Calculated properties

Crystal; Space group; System; experimental value; Method; Result
ErMnIn3; P4/mmm, tetragonal; -; -; PBE; "a-axis length 6.937 Å; unit-cell edge length c 7.012 Å"
CuAu-I ordered InGaAs2; P-4m2; +1.5% biaxial strain in the (001) plane; -; PBE; "a-axis length 4.282 Å; unit-cell edge length c 5.896 Å; ρ_calc 5.135 g/cm3; average nearest-neighbor distance ⟨dNN⟩ 2.571 Å; smallest first-neighbour distance of indium 2.661 Å; longest In–neighbour distance in the first coordination sphere 2.661 Å"
SrIrCd4; Pmma, orthorhombic; (001) in-plane biaxial strain of +3%; -; PBEsol; "a-axis length 8.789 Å; cell length b 4.451 Å; unit-cell edge length c 7.260 Å; ρ_calc 8.531 g/cm3; average nearest-neighbor distance ⟨dNN⟩ 2.793 Å; smallest first-neighbour distance of cadmium 2.644 Å"
Sr2FeO3Cl; P4/nmm, tetragonal; spin-unpolarized; Sr2FeO3Cl (P4/nmm): a = 3.924, c = 14.298 Å (diffraction); PBEsol; "a-axis length 3.782 Å; unit-cell edge length c 14.42 Å; ρ_calc 5.064 g/cm3; average nearest-neighbor distance ⟨dNN⟩ 2.205 Å"